First-principles data

According to r2SCAN+U, the (001) surface of Ti2VO5 (C2/c) has a surface energy of 1.47 J/m^2.

At the Boltzmann equation in r2SCAN level, AuScS2 (No. 166) shows a coherence fraction κC/(κP + κC) at room temperature from r2SCAN BTE calculations of 1.34 %, a ratio of maximum to minimum directional lattice thermal conductivity at room temperature from the Boltzmann transport equation with the r2SCAN functional of 1.38, a minimum over directions of the lattice thermal conductivity κl at room temperature from r2SCAN Boltzmann transport of 6.86 W m-1 K-1, a mean ratio of phonon line width to phonon frequency at room temperature (DFT-BTE, r2SCAN) of 1.80 % and a lattice thermal conductivity (κxx + κyy + κzz)/3 at room temperature (r2SCAN, BTE) of 7.74 W m-1 K-1.

According to HSE06 hybrid DFT, MgScAlO4 (No. 160) (temperature: 300) has a HSE06 BTE lattice thermal conductivity κL in the best-conducting direction at room temperature of 26.90 W m-1 K-1, an average lattice thermal conductivity without isotope scattering at room temperature from the Boltzmann transport equation using HSE06 of 24.56 W m-1 K-1, a relative weight of the four-phonon channel in the scattering of phonons that carry heat, from HSE06-based Boltzmann transport at room temperature of 5.5 %, a phonon MFP at 50% of cumulative κL at room temperature from the HSE06 Boltzmann transport equation of 70.0 nm, an a-axis lattice thermal conductivity at room temperature (BTE, HSE06) of 26.90 W m-1 K-1 and a lattice thermal conductivity κb at room temperature from HSE06 BTE calculations of 26.90 W m-1 K-1. As measured, MgScAlO4 (R-3m) has a thermal conductivity of 6.2 W/(m K) (295 K, dc heated bar).

According to r2SCAN meta-GGA, the (103) surface of Na4AgF5 (Immm) has a surface energy of 0.45 J/m^2.

According to r2SCAN meta-GGA, ScTiRu2 (Fm-3m) has a line resistivity at 8 nm linewidth and 300 K (square cross-section, r2SCAN with any spin-orbit coupling correction) of 16.6 μΩ cm, a Drude relaxation time at room temperature (r2SCAN, with any spin-orbit correction) of 21.6 fs, an electrical resistivity due to phonon scattering at 77 K in the Ziman approximation, using r2SCAN with any correction for spin-orbit interaction of 0.72 μΩ cm, a plasma frequency (r2SCAN, with any SOC correction) of 6.23 eV, a temperature coefficient of the phonon-limited resistivity at room temperature (r2SCAN, with any spin-orbit correction) of 0.379 % per K and a ratio of the resistivity along the least conductive direction to that along the most conductive of 1.00.

According to HSE06 hybrid DFT, AgCuHgSnTe4 (No. 82) has a calculated energy gap of 0.32 eV.

According to derived from AMSET without the carriers' screening of phonons (r2SCAN's bands fitted to HSE06's, with spin-orbit coupling), and from the phonons' Boltzmann equation (r2SCAN), ordered CdGeAs0.5P1.5 (No. 5) has a zT_max (n-type, 300 K, calculated κ_lat) of 0.023.

According to r2SCAN+U, with HSE06's ε∞, CaMo2O4 (No. 227) has a highest phonon frequency at Γ with the non-analytical term correction of 618 1/cm.

At the derived from displacements and Berry phases for the dielectric response (r2SCAN+U) level, Ba2NiWO6 (Fm-3m) shows a mean polar phonon frequency of 209 1/cm.

At the r2SCAN meta-GGA level, Ag2CdSiSe4 (No. 121) shows a density of 5.43 g/cc, a decomposition energy (negative if stable) of 18 meV atom⁻¹ and a cohesive energy of 3.14 eV atom⁻¹.

At the r2SCAN+U level, Ni2GaSbO6 (No. 146) shows a ΔEf of -1.62 eV atom⁻¹.

At the Eliashberg theory (on r2SCAN's linear response, with PBEsol's spin-orbit correction) level, LuPtIn (No. 189) shows a product λ⟨ω²⟩ of EPC constant and mean square phonon frequency in r2SCAN, with any SOC correction of 71 meV² and a logarithmic average phonon frequency ω_log in r2SCAN, including any spin-orbit correction of 9.8 meV.

According to r2SCAN+rVV10, Cu2CdSiTe4 (Pmn21) has an atomic volume of 27.6 A^3/atom.

According to r2SCAN meta-GGA, α-LiAlO2 (R-3m) has a bulk elastic modulus of 156 GPa.

According to r2SCAN, from the Fermi surface, rock-salt NbN has an average Drude plasma frequency of 9.72 eV. As measured, NbN (Fm-3m) has a plasma energy of 10.6 eV (film, ellipsometry).

At the r2SCAN meta-GGA level, Tb2PtCu (P21/m) (remark: 4f moments left out) shows a net spin moment of 0.00 μB per atom.

At the Boltzmann equation in the hybrid HSE06 level, Cu2NiSiO5 (No. 12) (temperature: 300) (remark: without scattering by spins) shows an average lattice thermal conductivity at room temperature from the Boltzmann transport equation (HSE06) of 4.87 W m-1 K-1, a lowest directional lattice thermal conductivity at room temperature from the Boltzmann transport equation with HSE06 of 3.19 W m-1 K-1 and a κph anisotropy ratio (max/min, 300 K, HSE06-BTE) of 2.26.

According to r2SCAN with independent particles and r2SCANh's gap, wolframite-type ZnMoO4 (gap: own, wavelength: 589, thickness: 500) has a polarization anisotropy of the absorption onset of 0.28 eV, an absorption coefficient at 589 nm of 0.00 per μm, a maximum theoretical power conversion efficiency (PCE) of a solar absorber layer 500 nm thick of 1.2 %, an ion-clamped dielectric constant within the independent-particle approximation (IPA) of 5.69 and an Abbe value of 15.9.

At the r2SCAN+rVV10, from the optical spectrum level, ScMgIn (No. 189) shows a conduction-electron plasma energy of 1.78 eV.

At the r2SCAN meta-GGA level, BaSr2Au2 (P21/m) shows a shear elastic modulus of 12 GPa and a Young's modulus of 32 GPa.

At the DD-RSH-CAM with spin-orbit coupling level, Sn3WO6 (No. 148) shows a calculated energy gap of 1.14 eV.

According to Eliashberg theory (on r2SCAN's linear response, with PBEsol's spin-orbit correction), Li3BaSn2 (No. 12) has a Sommerfeld coefficient γ (r2SCAN, SOC-corrected where applicable) of 5.81 mJ/(mol K²), a r2SCAN superconducting critical temperature from the anisotropic Eliashberg equations with any spin–orbit coupling (SOC) correction applied of 0.0 K, an EPC constant λ of 0.37, a superconducting critical temperature Tc (isotropic Migdal–Eliashberg, r2SCAN, with any spin–orbit coupling correction) of 0.0 K, a product λ⟨ω²⟩ of EPC constant and mean square phonon frequency in r2SCAN, with any SOC correction of 107 meV² and a logarithmic average phonon frequency ω_log in r2SCAN, including any spin-orbit correction of 10.2 meV.

According to DD-r2SCANH with spin-orbit coupling, chalcopyrite CuAlS2 has a calculated energy gap of 3.44 eV. In experiments on it, the band gap is 3.49 eV (chalcopyrite, direct).

At the r2SCAN meta-GGA level, Bi12O16(AsO4) (I23) shows a net spin moment of 0.00 μB per atom.

At the r2SCANh level, ordered Rb0.8Na0.2NbO3 (No. 6) shows a high-frequency dielectric constant ε∞ of 4.41, a lowest zone-center optical phonon frequency of 20 1/cm and a highest phonon frequency at Γ with the non-analytical term correction of 901 1/cm.

At the r2SCAN+rVV10 level, PaCl4F (No. 87) shows a shear elastic modulus of 11 GPa and a Young's modulus of 27 GPa.

According to DD-r2SCANH with spin-orbit coupling, MgHfN2 (No. 166) has a calculated energy gap of 2.40 eV.

At the r2SCAN meta-GGA level, the (10-12) surface of Ti2SiN (P63/mmc) shows a work function φ of 3.58 eV.

At the HSE06 hybrid DFT level, BaMg2S3 (Immm) shows a calculated energy gap of 2.94 eV.

At the r2SCAN+rVV10 level, Sb2TeCl (No. 166) shows an atomic volume of 32.3 A^3/atom.

According to r2SCAN meta-GGA, GeSi2O6 (No. 5) (temperature: 300) has a c-axis phonon thermal conductivity κph at room temperature (Boltzmann transport equation, r²SCAN meta-GGA) of 8.94 W m-1 K-1.

According to Boltzmann equation in r2SCAN+rVV10, Ge2Te3 (No. 166) (temperature: 300) (remark: relaxed again to a c axis 10% longer than its try's) has a r2SCAN+vdW average phonon linewidth-to-frequency ratio at room temperature of 3.1 % and a coherence fraction κC/(κP + κC) at room temperature from r2SCAN BTE calculations of 7.00 %.